In experiments on undoped Al2S3 (α, P61), the band gap is 4.1 eV (300 K). PBE+D3 gives a neutral O interstitial in α-Al2S3 (P61) (30-atom cell) a theoretical largest eigenvalue gap in the neighborhood of the Fermi level of 2.894 eV and a theoretical highest occupied to lowest unoccupied eigenvalue gap of 2.894 eV.
PET-MAD-S 1.6 (machine-learned potential) gives MoSeTe (P21/m) (remark: doubtful: it includes the strain energy of another functional's geometry) a formation energy from the elements of -0.44 eV/atom.
PBEsol gives the (0001) surface of TaCo3 (R-3m) (16.4 Å film) a density of electronic states g(E) within roughly 0.2 eV on either side of the Fermi level of 0.998 states/eV per atom, an electron spin polarization in an energy window around EF of -22.75 % and a maximum site-projected spin moment of 1.003 μB.
PBEsol gives F substituting for O (4-fold site) in monoclinic HfO2 (P21/c) (12.5% F) a net spin magnetic moment per cell of 1 μB and a maximum site-projected spin moment of 0.209 μB.
Experiment gives WS2 (R3m) an ionisation energy of 5.74 eV (film, 1 layer). PBEsol gives a sheet of 3R-WS2 (R3m) (1 layer) an ionisation energy of 5.74 eV.
PBEsol predicts that the (11-20) surface plane of scandium indium oxide ScInO3 (R-3) (10.7 Å film) (remark: doubtful: it includes the strain energy of another functional's geometry) has a surface energy σ of 1.55 J m⁻².
In the lab, bulk TaSSe (phase not stated) shows a band gap of 0 eV (a metal, no gap). vdW-DF-C09 predicts that a 2D form of TaSSe (P63mc) (3 layers) has a theoretical Eg of 0.00 eV.
r²SCAN gives the (11-20) surface plane of zinc aluminum carbide ZnAl3C3 (R3m) (5.1 Å film) a theoretical Eg of 0.00 eV.
PBEsol predicts that a sheet of Bi2S3 has a theoretical largest eigenvalue gap in the neighborhood of the Fermi level of 1.447 eV and a theoretical highest occupied to lowest unoccupied eigenvalue gap of 1.447 eV.
PBEsol gives the (111) surface of cubic Ag2O (Pn-3m) (5.4 Å film) a nearest-neighbor distance averaged over all atoms of 2.051 Å, a vertical distance between the film's topmost and bottommost nuclei of 4.184 Å and a min. internuclear distance of 2.024 Å.
PET-MAD-S 1.6 (machine-learned potential) gives CdSrSbF(100) surface (P4/nmm) (6.6 Å film) a surface energy σ of 0.63 J m⁻².
PBE gives TaTiSiGe(010) surface (Cm) (3.6 Å film) a nearest-neighbor distance averaged over all atoms of 2.570 Å, a vertical distance between the film's topmost and bottommost nuclei of 2.173 Å and a min. internuclear distance of 2.555 Å.
In experiments on bulk HgTe (F-43m), the band gap is 0 eV (a semimetal, at an unstated temperature). r²SCAN predicts that zinc blende mercury telluride(110) surface (13.8 Å film) has a theoretical Eg of 0.59 eV.
LDA gives TiCrC2 (R-3m) (remark: doubtful: it includes the strain energy of another functional's geometry) a formation energy from the elements of -0.45 eV/atom.
PET-OMAD-S (machine-learned potential) predicts that the Rh-Au-Pb compound RhAuPb4 (I422) has a single-crystal elastic constant C44 of 14.78 GPa, a Hill-averaged Poisson ratio of 0.381, a polycrystalline longitudinal sound velocity of 2.731 km/s, an aggregate shear-wave velocity VS of 1.200 km/s and a Debye temperature derived from elastic moduli of 141.0 K.
PBEsol gives the (11-20) surface of YSeH (P-6m2) (9.5 Å film) an electron affinity χ of 3.13 eV.
In the lab, AgAuS (petrovskaite) shows a density of 9.44 g/cm³ (X-ray density). PBEsol gives the silver gold sulfide AgAuS (Cmcm) a lattice parameter a of 4.461 Å, a cell length b of 7.171 Å, a c-axis lattice parameter of 7.462 Å, a mass density of 9.375 g cm⁻³, a nearest-neighbor distance averaged over all atoms of 2.387 Å and a min. internuclear distance of 2.371 Å.
In experiments on bulk AlP (zincblende, F-43m), the band gap is 2.45 eV (298 K, indirect). TPSS gives zinc blende aluminum phosphide(110) surface (17.4 Å film) a theoretical Eg of 1.27 eV.
PBE predicts that YBiAl2O6 (R32) has a lattice parameter a of 5.362 Å and a c-axis lattice parameter of 12.93 Å.
PBE gives a neutral Al_Y center in yttrium scandium aluminum nitride YScAlN3 (P3m1) (24-atom cell, from the pure elements) a defect formation enthalpy ΔHf of 1.39 eV.
Experimentally, Ta2N (P-31m) has a formation enthalpy of -270.7 kJ/mol (298.15 K, combustion bomb calorimetry). RPBE gives β-ditantalum nitride (remark: doubtful: it includes the strain energy of another functional's geometry) a formation energy from the elements of -0.77 eV/atom.
PBEsol gives TiTa2NbC4 (R3m) a density of electronic states g(E) within roughly 0.4 eV on either side of the Fermi level of 0.320 states/eV per atom.
WC predicts that a Si_Ge center (site 2 of 2) in ZrHfGe2O8 (I-4) (1 in 4) has a theoretical largest eigenvalue gap in the neighborhood of the Fermi level of 3.818 eV and a theoretical highest occupied to lowest unoccupied eigenvalue gap of 3.818 eV.
PBE predicts that Ge substituting for B in Sr2MgB2O6 (C2/m) (25% Ge) has a net spin magnetic moment per cell of 0.999 μB and a maximum site-projected spin moment of 0.281 μB.
vdW-DF-cx predicts that an Ag_Si center in TiSiO4 (titanium orthosilicate) (I-4) (1 in 4) has a net spin magnetic moment per cell of 1 μB and a maximum site-projected spin moment of 0.168 μB.
vdW-DF-cx gives a neutral Sn_Zr center in zirconium tantalum tin selenide ZrTaSnSe6 (P3m1) (36-atom cell) (remark: doubtful) a density of electronic states g(E) within roughly 0.4 eV on either side of the Fermi level of 0.279 states/eV per atom.
HSE06@PBE predicts that the (010) surface of HfZrO4 (P21/m) (5.4 Å film) has an ionisation energy of 6.33 eV.
HSE06@PBE gives the (010) surface plane of silver thallium selenide AgTlSe (Pnma) (7.0 Å film) an electron affinity χ of 3.56 eV.
PBE gives the (10-10) surface plane of titanium chromium phosphide TiCrP (P-62m) (22.2 Å film) (remark: doubtful) a nearest-neighbor distance averaged over all atoms of 2.399 Å, a vertical distance between the film's topmost and bottommost nuclei of 20.80 Å and a min. internuclear distance of 2.275 Å.
As measured, K (Im-3m) has a volume of 75.62 Å³/atom (diffraction). vdW-DF2 predicts that K (Im-3m) has a volume of 63.0 Å3/atom.
PBEsol predicts that the Co-Ir compound CoIr (P4/mmm) has a density of electronic states g(E) within roughly 0.4 eV on either side of the Fermi level of 1.314 states/eV per atom, an electron spin polarization in an energy window around EF of -6.09 % and a maximum site-projected spin moment of 0.984 μB.
r²SCAN gives a neutral V_Ga center in AlGaBAs3 (P3m1) (24-atom cell) a mean outward relaxation of the nearest neighbours around the defect of -0.181 Å and a greatest distance moved by any host atom of 0.255 Å.